Simulation summary

| crystal | symmetry | case | experiment | functional | remark | result |
|---|---|---|---|---|---|---|
| BaCdSe2O6 | R-3 | - | - | r2SCAN | - | formation energy -1.56 eV/atom |
| stannite-type CuMn2InSe4 | - | (001)-plane biaxial strain: -0.75% | - | LDA | - | largest spin moment on one atom 4.541 μB |
| KVBr5Cl | Imm2 | - | - | PBEsol | - | highest zone-centre vibration of the computed cell 320.7 cm⁻¹ |
| L1₂-ordered Pt3Ag | - | +2% uniaxial strain parallel to [110] | unstrained Pt3Ag (Pm-3m): volume 14.83 Å³/atom (diffraction) | optB88-vdW | - | volume 16.2 Å³/atom |
| FeSi-type PtAl | - | +1.5% shear, axes [110] and [001] | - | SevenNet-0 (machine-learned potential) | - | lowest optical phonon at the zone centre (negative if imaginary) 65.31 cm⁻¹ |
| Na2LiRhH6 | P-3m1 | +1.6% biaxial strain in the (0001) plane | - | TASK | - | theoretical smallest direct gap 4.361 eV |
| SrNi2Ga3 | #191 | - | - | BLYP | - | volume 18.2 Å³/atom |
| Li2BaS2 | #139 | - | - | r2SCAN | - | volume 20.3 Å³/atom |
| Sn3PbSSe2Te | Pmm2 | - | - | PBEsol | doubtful: the cell and its end members may not have kept one structure | energy of mixing from Pb4SSe2Te and Sn4SSe2Te in the Pmm2 structure -4.828 meV/atom |
| MgHgS2 | I-42d | - | - | GAM | - | formation energy -0.51 eV/atom |
| Ba2Sb | #225 | - | - | PET-OMat-S (machine-learned potential) | - | bulk modulus 22 GPa |
| NbCuNi6 | #65 | (001)-plane biaxial strain: -3% | - | HSE12 | - | density of states within about 0.2 eV of the Fermi level 0.282 states/eV per atom; energy relative to the unstrained cell 21.27 meV/atom; mean in-plane stress, positive in tension -9.748 GPa |